Simulation summary

crystal; symmetry; system; lab value; method; result
BaAl2B2O7; R32; -; a = 5.001, c = 24.378 Å; r2SCAN; "mass density 3.281 g/cc; average nearest-neighbor distance 1.609 angstrom; a-axis lattice constant 5.090 angstrom; average of the 3 shortest interatomic distances from the Al site 1.687 angstrom"
LiSc2In; Cmcm; -; -; r2SCAN; "mass density 4.072 g/cc; average nearest-neighbor distance 3.013 angstrom; a-axis lattice constant 6.676 angstrom; lattice parameter b 10.41 angstrom; lattice constant c 4.966 angstrom; average of the 12 shortest interatomic distances from the Li site 3.128 angstrom"
HfFeIrIn; F-43m; -1.2% biaxial strain in the (110) plane; -; r2SCAN; "mass density 14.32 g/cc; average nearest-neighbor distance 2.711 angstrom; shortest Fe–X distance (X in the first shell) 2.709 angstrom; maximum first-shell bond length around iron 2.755 angstrom; strain perpendicular to the (110) plane 0.838 %"
NaLi2Lu3S6; C2/m; -; -; r2SCAN; "mass density 5.165 g/cc; average nearest-neighbor distance 2.683 angstrom; a-axis lattice constant 6.661 angstrom; lattice parameter b 11.54 angstrom; lattice constant c 6.688 angstrom; angle β between the conventional lattice vectors a and c 109.4 deg"
LiNaMoS4; I-4; -; -; r2SCAN; "mass density 2.112 g/cc; average nearest-neighbor distance 2.313 angstrom; a-axis lattice constant 6.239 angstrom; lattice constant c 10.26 angstrom; average of the 2 shortest interatomic distances from the S site 2.322 angstrom"
Ge2C; I-4m2; -; -; r2SCAN; "mass density 5.782 g/cc; average nearest-neighbor distance 2.097 angstrom; a-axis lattice constant 3.479 angstrom; lattice constant c 14.93 angstrom; mean radius of the first coordination shell around the germanium site 2.146 angstrom"
NaCu2PSeS3; Cm; -; -; HSE06; "mass density 3.683 g/cc; average nearest-neighbor distance 2.231 angstrom; a-axis lattice constant 8.258 angstrom; lattice parameter b 8.449 angstrom; lattice constant c 6.109 angstrom; angle β between the conventional lattice vectors a and c 131.1 deg"
NaSbTe2; C2/m; -; NaSbTe2 (cubic, Fm-3m): density 5.24 g/cm³ (X-ray density, metastable, quenched); r2SCAN; "mass density 5.224 g/cc; average nearest-neighbor distance 3.131 angstrom; average distance d_avg from Sb to the 6 nearest atoms 3.090 angstrom"
PbMg3SeTe3; P3m1; -; -; HSE06; "mass density 4.454 g/cc; average nearest-neighbor distance 2.756 angstrom; a-axis lattice constant 4.519 angstrom; lattice constant c 15.64 angstrom; average of the 4 shortest interatomic distances from the Pb site 3.141 angstrom"
NaTl2TaO4; Cm; -; -; HSE06; "mass density 7.151 g/cc; average nearest-neighbor distance 2.077 angstrom; a-axis lattice constant 10.32 angstrom; lattice parameter b 6.301 angstrom; lattice constant c 5.695 angstrom; angle β between the conventional lattice vectors a and c 121.9 deg"
CaZn3In; I4mm; -; -; PBEsol; "mass density 5.805 g/cc; average nearest-neighbor distance 2.668 angstrom; a-axis lattice constant 4.185 angstrom; lattice constant c 11.47 angstrom; average of the 18 shortest interatomic distances from the Ca site 3.485 angstrom"
BaIr2B2; Fddd; -; -; r2SCAN; "mass density 11.21 g/cc; average nearest-neighbor distance 2.350 angstrom; a-axis lattice constant 6.220 angstrom; lattice parameter b 9.561 angstrom; lattice constant c 10.83 angstrom; average of the 24 shortest interatomic distances from the Ba site 3.463 angstrom"
TiNi2Ga; P4/mmm; -; -; r2SCAN; "mass density 7.664 g/cc; average nearest-neighbor distance 2.544 angstrom; a-axis lattice constant 3.020 angstrom; lattice constant c 5.581 angstrom; average of the 12 shortest interatomic distances from the Ti site 2.660 angstrom"
Sc4MgAg; P4/mmm; -; -; r2SCAN; "mass density 3.753 g/cc; average nearest-neighbor distance 3.092 angstrom; a-axis lattice constant 3.278 angstrom; lattice constant c 12.85 angstrom; mean radius of the first coordination shell around the scandium site 3.219 angstrom"
CuInBr4; I-4; -; -; r2SCAN; "mass density 4.352 g/cc; average nearest-neighbor distance 2.460 angstrom; lattice constant c 11.24 angstrom; average of the 4 shortest interatomic distances from the In site 2.545 angstrom"
Mg2CdZnO4; P-4m2; -; -; r2SCAN; "mass density 4.705 g/cc; average nearest-neighbor distance 2.002 angstrom; a-axis lattice constant 3.307 angstrom; lattice constant c 9.372 angstrom; average of the 4 shortest interatomic distances from the O site 2.030 angstrom"